Computed values

Nb2NiBi in P21/m, -0.5% biaxial strain parallel to (010)
functional: HSEsol+SOC
theoretical energy gap: 0.00 eV

PdCuSn6 in R-3
functional: r2SCAN+rVV10
remark: doubtful: it includes the strain energy of another functional's geometry
ΔEf: -0.01 eV per atom

FeB4 in Pnnm, +1.5% biaxial strain parallel to (001)
functional: r2SCAN meta-GGA
theoretical energy gap: 0.00 eV
observed: unstrained FeB4 (Pnnm): band gap = 0 eV (a metal, no gap)

MgInSnAs in P4mm
functional: SevenNet-l3i5 (machine-learned potential)
lowest q = 0 optical phonon frequency ν_opt (minus sign if imaginary): 23.44 cm-1